With r2SCAN, we obtain for NiIr2 intermetallic (space group Cmcm) a Drude plasma frequency of 4.25 eV, an rms band velocity at the Fermi level of 2.84 ×10⁵ m/s, a ρ0 × λ of 8.54 ×10⁻¹⁶ Ω m², a plasma frequency along the direction where it is lowest of 3.78 eV, a Drude plasma energy (maximum over directions) of 4.88 eV and a product of bulk resistivity and mean free path (ρ0λ) along the optimal axis of 6.28 ×10⁻¹⁶ Ω m².

Calculations on BaAs2O6 (space group P-31m) with r2SCAN yield an Eg (r2SCAN, no SOC) of 4.31 eV.

With r2SCAN, we obtain for Ba2Pd2Ag intermetallic (space group Immm) an occupation n_5p per Ba atom of 6.0, a barycentre of the filled part of the Ba 5p band referenced to the Fermi energy of -14.16 eV, an occupation n_4d per Pd atom of 9.6, a barycentre of the filled part of the Pd 4d band referenced to the Fermi energy of -2.66 eV, an occupation n_4d per Ag atom of 9.9 and a barycentre of the filled part of the Ag 4d band referenced to the Fermi energy of -5.01 eV.

Calculations on HfMnFe4 intermetallic (space group F-43m) with r2SCAN yield an intensity reflection coefficient at 450 nm of 53 %, an intensity reflection coefficient at 550 nm of 59 %, an intensity reflection coefficient at 633 nm of 61 % and an intensity reflection coefficient at 650 nm of 61 %.

With HSE06, we obtain for the yttrium scandium oxide YSc3O6 (space group Ia-3) a calculated Eg (direct) of 5.47 eV and a calculated electronic band gap Eg with SOC included of 5.41 eV.

With r2SCAN, we obtain for MgZrBi intermetallic (space group P4/nmm) (remark: metallic, and in good metals electrons carry most of the heat) a κe (Wiedemann–Franz, 300 K) of 41 W/mK, a B/G of 1.78, a vl of 3.98 km s⁻¹, a vt of 2.26 km s⁻¹, an average acoustic velocity of 2.51 km s⁻¹, a Debye temperature θD of 257 K and an amorphous limit of the lattice thermal conductivity of 0.56 W/mK.

Calculations on CaTeSe2 (space group P4/mmm) with r2SCAN+rVV10 yield a Vzz at the Ca nucleus of 0.53 ×10²¹ V/m², a η of the EFG at Ca of 0.00, a magnitude of CQ(Ca) of 0.519 MHz and a highest NQR transition frequency for Ca of 0.111 MHz.

With r2SCAN, we obtain for Pt5Ag4 intermetallic (space group I4/mmm) a L* (CIELAB colour) of 85, an a* of 1, a CIE 1976 b* coordinate of 6 and a C* (CIELAB color) of 7.

Calculations on SrY2Ag2Al7 intermetallic (space group R-3m) with r2SCAN yield a strontium 4d density of states at the Fermi energy per eV per strontium atom of 0.43, an yttrium 4d density of states at the Fermi energy per eV per yttrium atom of 0.94, a silver 4d density of states at the Fermi energy per eV per silver atom of 0.045 and an aluminum 3p density of states at the Fermi energy per eV per aluminum atom of 0.27.

Calculations on Zr4Co3Ni (space group Pmm2) with r2SCAN yield a ⟨V_Bader⟩(Zr) of 14.6 Å3, a ⟨V_Bader⟩(Co) of 18.2 Å3 and a ⟨V_Bader⟩(Ni) of 18.0 Å3.

With r2SCAN shifted to the HSE06 gap, we obtain for beryllium hydroxide (Be(OH)2) (space group P2_12_12_1) a direct optical absorption onset E_onset at 1 μm⁻¹ of 7.51 eV, a calculated absorption edge offset above Eg of 0.04 eV, a direct optical absorption onset E_onset at 10 μm⁻¹ of 8.16 eV, a 589 nm absorption coefficient due to k-conserving transitions of 0.00 per μm and a η_max of an ideal 0.5 μm thick solar cell (direct transitions only) of 0.0 %.

With r2SCAN+rVV10, we obtain for Ga2BaSe2S2 (space group Cccm) a ⟨V_Bader⟩(Ba) of 27.4 Å3, a ⟨V_Bader⟩(Ga) of 13.0 Å3, a ⟨V_Bader⟩(Se) of 34.2 Å3 and a ⟨V_Bader⟩(S) of 32.0 Å3.

Calculations on HfZrTiNi3PdAs4 (space group Pm) with r2SCAN yield a calculated E_gap of 0.0 eV.

Calculations on Co4Si (space group I4/m) with r2SCAN yield a Drude plasma frequency of 6.31 eV, an rms band velocity at the Fermi level of 4.95 ×10⁵ m/s, a ρ0 × λ of 7.97 ×10⁻¹⁶ Ω m², a plasma frequency along the direction where it is lowest of 6.18 eV, a Drude plasma energy (maximum over directions) of 6.57 eV and a product of bulk resistivity and mean free path (ρ0λ) along the optimal axis of 6.51 ×10⁻¹⁶ Ω m².

With r2SCAN, we obtain for the praseodymium thorium sulfide Pr2ThS5 (space group Pnma) a cell volume per atom of 24 A^3/atom.

Calculations on LiMn3(PO4)3 (space group C2/c) with r2SCAN+U yield a depth of the other spin channel's band edge below the valence band maximum of 1.27 eV and an energy of the other spin channel's band edge above the conduction band minimum of 2.35 eV.

Calculations on the palladium telluride Pd4Te (space group P-42_1c) with r2SCAN yield a cell volume per atom of 17 A^3/atom.

Calculations on FeNi6Pt intermetallic (space group P4/mmm) with r2SCAN yield a logarithmic derivative of the magnetic moment with respect to volume of 0.68 and a bulk modulus B of 217 GPa.

Calculations on BaMg8Zn4 intermetallic (space group I4/mmm) with r2SCAN yield an intensity reflection coefficient at 450 nm of 77 %, an intensity reflection coefficient at 550 nm of 79 %, an intensity reflection coefficient at 633 nm of 80 % and an intensity reflection coefficient at 650 nm of 80 %.

Calculations on lanthanum orthotellurate (La2TeO6) (space group P2_1/c) with r2SCAN shifted to the HSE06 gap yield a n∞ of 1.89, an electronic contribution to the dielectric constant of 3.59, a real refractive index (589 nm) of 1.92, a Δn(λ → ∞) of 0.045, a Δn(589 nm) of 0.047 and an Abbe number Vd of 45.

Calculations on Mn2CrAl intermetallic (space group Fm-3m) with r2SCAN yield a λ at the reflectance dip of 560 nm and a reflectance at the dip minimum of 35 %.

With HSE06, we obtain for the lithium calcium silicide LiCa2Si3 (space group Pnnm) a calculated E_gap of 0.0 eV.

With r2SCAN+rVV10, we obtain for the barium zinc protactinium sulfide Ba2ZnPaS5 (space group Cmc2_1) an abs(m_spin) on Pa (SOC) of 0.82 μB.

With r2SCAN, we obtain for Mg2InSn3 (space group P4/mmm) a shear modulus G of 8.5 GPa, a Young's modulus of 24.0 GPa, a negative ratio of transverse to axial strain of 0.41, a ρ_calc of 5.78 g/cm3, a bulk modulus B of 45.3 GPa and a universal elastic anisotropy (AU) of 0.96.

With r2SCAN, we obtain for HfPt6Cu5 intermetallic (space group Cmmm) an average QTAIM charge of Hf of 1.95 e, an average QTAIM charge of Pt of -0.60 e and an average QTAIM charge of Cu of 0.33 e.

Calculations on the thallium magnesium chromium fluoride TlMgCrF6 (space group Ima2) with r2SCAN+U yield a net magnetic moment μ of 0.0 μB per atom.

With r2SCAN+rVV10, we obtain for SrCuBr3 (space group Pna21) a minimum copper–bromine bond distance d_min of 2.33 Å and a minimum strontium–bromine bond distance d_min of 3.05 Å.

Calculations on Sr2Rh4ZnGa3 intermetallic (space group P-4m2) with r2SCAN yield a ρλ figure of merit along the worst transport axis of 31.8 ×10⁻¹⁶ Ω m².

Calculations on the manganese tantalum oxide Mn4Ta2O9 (space group Cc) with r2SCAN+U yield a band-gap shift per unit pressure of -34.7 meV/GPa, a calculated slope of Eg versus the natural logarithm of volume of 5.56 eV, a logarithmic derivative of the magnetic moment with respect to volume of 0.09 and a bulk modulus B of 160 GPa. When Mn4Ta2O9 (P-3c1) is measured, the bulk modulus is 153.3 GPa (powder, high-pressure synchrotron XRD).

With r2SCAN, we obtain for Ti4VCo5 intermetallic (space group P4/mmm) an Im ε_inter at ħω = 0.5 eV of 43, an Im ε_inter at ħω = 0.75 eV of 22, an Im ε_inter at ħω = 1 eV of 16, an Im ε_inter at ħω = 1.25 eV of 13, an Im ε_inter at ħω = 1.5 eV of 17 and an Im ε_inter at ħω = 2 eV of 20.

Calculations on the manganese iron silicide MnFeSi2 (space group Fm-3m) with r2SCAN (remark: metallic, and in good metals electrons carry most of the heat) yield a B/G of 1.94, a vl of 8.12 km s⁻¹, a vt of 4.48 km s⁻¹, an average acoustic velocity of 5.00 km s⁻¹, a Debye temperature θD of 683 K and an amorphous limit of the lattice thermal conductivity of 2.0 W/mK.

With r2SCAN, we obtain for V4InAlC2 (space group P-6m2) a minimum vanadium–carbon bond distance d_min of 2.01 Å, a minimum vanadium–aluminum bond distance d_min of 2.74 Å and a minimum vanadium–indium bond distance d_min of 2.90 Å.